| Formula | Symmetry | System | Method | Remark | Result | measured |
|---|---|---|---|---|---|---|
| GeO₈Si₂Sn | C2 | under uniaxial strain of +0.8% in the [100] direction | GGA-PBEsol | - | hole mass (harmonic mean over directions) 3.393 m_e; energy relative to the unstrained cell -0.012 meV/atom; uniaxial stress, positive in tension 0.223 GPa | - |
| rock salt CTa | Fm-3m | - | GGA-PBEsol | - | density of states within about 0.2 eV of the Fermi level 0.310 states/eV per atom; mean Fermi velocity 9.592 10⁵ m/s | - |
| HfN₃TiZr | I4mm | (100) biaxial strain, ε = +0.75% | SevenNet-l3i5 (machine-learned potential) | - | volume 11.4 Å³/atom | - |
| Al₃InO₈Zn₂ | R-3m | at p = 4 GPa | r2SCAN+D3(BJ) | - | hole mass (harmonic mean over directions) 1.759 m_e | - |
| ordered InP₀.₃₇₅As₀.₆₂₅ | P2 | - | HSE06 | - | theoretical band gap 0.73 eV | - |
| NiAl4 | C2/m | at 15 GPa | LDA | - | lattice constant a 8.692 Å; lattice constant b 2.675 Å; lattice constant c 6.370 Å; density 4.367 g/cm³; mean distance to the nearest neighbour 2.473 Å; shortest distance from Ni to its first shell of neighbours 2.453 Å | - |
| B₁₃Si₂ | R-3m | - | GGA-PBE | - | bulk modulus 152 GPa | - |
| FeCo2Pt2 | I4/mmm | - | RPBE | - | net moment 1.42 μB/atom | - |
| AlMo₂W | Ama2 | under uniaxial strain of -2.4% in the [001] direction | r²SCAN | - | theoretical band gap 0.00 eV | - |
| SnSeTe | - | sheet | GGA-PBEsol | doubtful | work function 4.96 eV | - |
| ordered W₀.₅Mo₀.₅Ru₃ | P-6m2 | - | GGA-PBE | - | bulk modulus 304 GPa | - |
| rock-salt HfN | Fm-3m | +3.6% biaxial strain in the (111) plane | SCAN | - | theoretical band gap 0.00 eV | unstrained HfN (Fm-3m): band gap 0 eV (a metal, no gap) |